First-principles data

RbP₃O₈ (P3̄) | DFT-r2SCAN | net moment: 0.0 μB/atom
ilmenite-type TlSbO₃ | DD-r²SCANH with spin-orbit coupling | excess of the least direct gap over the band gap by DD-r2SCANH: 0.20 eV
Y₄GaN₃ (101̄2) surface (P6₃/mmc) | r²SCAN+rVV10 | surface energy: 1.7 J/m2
Sn₅Te₆ (R3̄m) | DFT-r2SCAN | shear modulus: 10 GPa | Young's modulus: 28 GPa
CuAlCr₄S₈ (F4̄3m) | DFT-r2SCAN | volume: 18 Å³/atom
SrLaAl3O7 (Cmm2) | an estimate of Ce³⁺'s light (r²SCAN+U ΔSCF and a learned potential's force constants, scaled to measurement) | estimated energy of Ce³⁺'s 5d-4f emission: 3.35 eV
Ba₂Nb₁₅O₃₂ (R3̄) | DFT-r2SCAN | energy of formation: -2.9 eV/atom
Cu₂CdSnSe₂S₂ (100) surface (C2) | DFT-r2SCAN (remark: may be polar) | surface energy: 0.8 J/m2
413 MAX phase AlTi₄N₃ | DFT-r2SCAN | share of the equilibrium shape on {0001}: 12 %
Ge₂Te₃ (P1̄) | r²SCAN+rVV10 | bulk modulus: 13 GPa
Pu₂Ni₂In (P4/mbm) | DFT-r2SCAN | volume: 20 Å³/atom
ZnRuO₄ (101) surface (P2/c) | DFT-r2SCAN | surface energy: 0.7 J/m2